Simulation summary

DFT-r2SCAN run on Ag3F8Np in I4/mmm finished: volume = 14.5 A^3/atom
DFT-r2SCAN run on CNSc4Sn2 in P-3m1 finished: volume = 17.6 A^3/atom
DFT-r2SCAN run on F2Nd2OSe in P6_3/m finished: volume = 17.9 A^3/atom
DFT-r2SCAN run on B2GaRh5Sc2 in P4/mbm finished: volume = 13.1 A^3/atom [experimental value: volume = 13.06 Å³/atom (diffraction)]